First-principles data

We ran DFT (r2SCAN) on Ba3Sn2O7 (I4/mmm) and found that its clamped-ion permittivity ε_∞ computed with the r2SCAN functional is 4.11.

When SbSe2 (C2/m, No. 12) is calculated with DFT (r2SCAN), the clamped-ion permittivity ε_∞ computed with the r2SCAN functional is 13.85.

We ran DFT (r2SCAN) on Ba2Y(BO3)2Cl (P21/m) and found that its clamped-ion permittivity ε_∞ computed with the r2SCAN functional is 3.11.

We ran DFT (r2SCAN) on diaspore (AlO2H) (Pnma, No. 62) and found that its clamped-ion permittivity ε_∞ computed with the r2SCAN functional is 2.92.

We ran DFT (r2SCAN) on Zn15SnSi8O32 (P1) and found that its clamped-ion permittivity ε_∞ computed with the r2SCAN functional is 3.19.

When monoclinic Mo2ZrO8 (C2/c, No. 15) is calculated with DFT (r2SCAN), the clamped-ion permittivity ε_∞ computed with the r2SCAN functional is 4.55.

We ran DFT (r2SCAN) on BaCu2SnSe4 (Ama2) and found that its clamped-ion permittivity ε_∞ computed with the r2SCAN functional is 8.67.

When SnSr2O4 (Cmce, No. 64) is calculated with DFT (r2SCAN), the clamped-ion permittivity ε_∞ computed with the r2SCAN functional is 3.64.

When Al2Sr3O6 (I4/mmm, No. 139) is calculated with DFT (r2SCAN), the clamped-ion permittivity ε_∞ computed with the r2SCAN functional is 3.41.

We ran DFT (r2SCAN) on Nb2SrBa3O9 (P-3m1, No. 164) and found that its clamped-ion permittivity ε_∞ computed with the r2SCAN functional is 4.23.

When C4N4Te (P212121, No. 19) is calculated with DFT (r2SCAN), the clamped-ion permittivity ε_∞ computed with the r2SCAN functional is 3.84.

We ran DFT (r2SCAN) on ordered Ga0.5Al1.5O3 (P-1, No. 2) and found that its clamped-ion permittivity ε_∞ computed with the r2SCAN functional is 3.15.

We ran DFT (r2SCAN) on Al2Ge2O7 (C2/c, No. 15) and found that its clamped-ion permittivity ε_∞ computed with the r2SCAN functional is 2.97.

When YHO (R-3m, No. 166) is calculated with DFT (r2SCAN), the clamped-ion permittivity ε_∞ computed with the r2SCAN functional is 4.34.

In the lab, ZnCu2GeS4 (phase not stated) shows an electronic permittivity of 6.3 (Sellmeier extrapolation to infinite wavelength, spectroscopic ellipsometry). When wurtzite-stannite ZnCu2GeS4 (Pmn21, No. 31) is calculated with DFT (r2SCAN), the clamped-ion permittivity ε_∞ computed with the r2SCAN functional is 7.71.

We ran DFT (r2SCAN) on In4SnO8 (C2/m) and found that its clamped-ion permittivity ε_∞ computed with the r2SCAN functional is 4.04.

In the lab, Ti2Sr3O7 (I4/mmm) shows an electronic permittivity of 4.7 (powder, infrared reflectivity fit). We ran DFT (r2SCAN) on n = 2 Ruddlesden–Popper Ti2Sr3O7 and found that its clamped-ion permittivity ε_∞ computed with the r2SCAN functional is 4.90.

When Ti3La4O12 (R-3, No. 148) is calculated with DFT (r2SCAN), the clamped-ion permittivity ε_∞ computed with the r2SCAN functional is 5.50.

When BaCu2SnS4 (trigonal P31) is measured, the electronic permittivity is 4.8 (film, spectroscopic ellipsometry). We ran DFT (r2SCAN) on BaCu2SnS4 (P3121) and found that its clamped-ion permittivity ε_∞ computed with the r2SCAN functional is 7.86.

When UK2TeO7 (P21/c, No. 14) is calculated with DFT (r2SCAN), the clamped-ion permittivity ε_∞ computed with the r2SCAN functional is 3.51.

We ran DFT (r2SCAN) on Ga2Si2O7 (P21/c) and found that its clamped-ion permittivity ε_∞ computed with the r2SCAN functional is 3.03.

We ran DFT (r2SCAN) on CdCu2SiSeS3 (Cm, No. 8) and found that its clamped-ion permittivity ε_∞ computed with the r2SCAN functional is 7.16.

We ran DFT (r2SCAN) on Cu8GeS6 (Pmn21) and found that its clamped-ion permittivity ε_∞ computed with the r2SCAN functional is 9.91.

We ran DFT (r2SCAN) on pyrochlore In2Ge2O7 and found that its clamped-ion permittivity ε_∞ computed with the r2SCAN functional is 4.29.

Measurements on TiPbO3 (P4mm) find an electronic permittivity of 7 (300 K). We ran DFT (r2SCAN) on cubic TiPbO3 (Pm-3m, No. 221) and found that its clamped-ion permittivity ε_∞ computed with the r2SCAN functional is 7.58.

We ran DFT (r2SCAN) on TaCuRb2S4 (Fddd, No. 70) and found that its clamped-ion permittivity ε_∞ computed with the r2SCAN functional is 3.87.

When GaZn2AgO4 (I-42m, No. 121) is calculated with DFT (r2SCAN), the clamped-ion permittivity ε_∞ computed with the r2SCAN functional is 4.93.

We ran DFT (r2SCAN) on O3-NaRhO2 (R-3m) and found that its clamped-ion permittivity ε_∞ computed with the r2SCAN functional is 5.84.

We ran DFT (r2SCAN) on GaAg2BSe4 (I-4, No. 82) and found that its clamped-ion permittivity ε_∞ computed with the r2SCAN functional is 7.95.

When chalcopyrite SnMgAs2 is calculated with DFT (r2SCAN), the clamped-ion permittivity ε_∞ computed with the r2SCAN functional is 9.72.

When TaCu2LiSe4 (P-42m, No. 111) is calculated with DFT (r2SCAN), the clamped-ion permittivity ε_∞ computed with the r2SCAN functional is 5.16.

When Al32Sb16P15N (I-4, No. 82) is calculated with DFT (r2SCAN), the clamped-ion permittivity ε_∞ computed with the r2SCAN functional is 9.19.